Task: estimate the r2SCAN+rVV10 result for SnCuScMg (F-43m, cubic).
Answer: mean atomic volume 19.0 Å³ per atom

Q: What does LDA give for GaNaO2 (R-3m, rhombohedral)?
A: The lowest q = 0 optical phonon frequency ν_opt (minus sign if imaginary) is 179.8 cm^-1, the mean electronic dielectric constant ε_∞ is 3.539, the n_∞ (orientational average) is 1.881 and the double refraction (n_e − n_o) is -0.183.

Q: What does GGA-PBEsol give for Ti6Nb2VZn3 (Cmmm) (+1.2% biaxial strain in the (001) plane)?
A: The mean atomic volume is 15.7 Å³ per atom.

Q: What does LDA give for In2ZnGeO6 (P-3m1, trigonal)?
A: The mean atomic volume is 12.1 Å³ per atom.

Task: estimate the M05-2X result for alpha-CdP2 ((001) biaxial strain, ε = +2.4%).
Answer: calculated bandgap energy 3.97 eV
In the lab, unstrained CdP2 (P43212) shows a band gap of 2.02 eV (single crystal, 293 K).

Q: What does evGW0@r2SCAN give for Sn4GeS4Se6 (P3m1)?
A: The calculated E_g^dir is 1.284 eV.

Q: What does PET-OMAD-S (machine-learned potential) give for InAl5As4Bi2 (P3m1, trigonal)?
A: The mean atomic volume is 26.3 Å³ per atom.

Task: estimate the HSE result for K3Bi3TeS2Se3 (Cm).
Answer: calculated bandgap energy 1.74 eV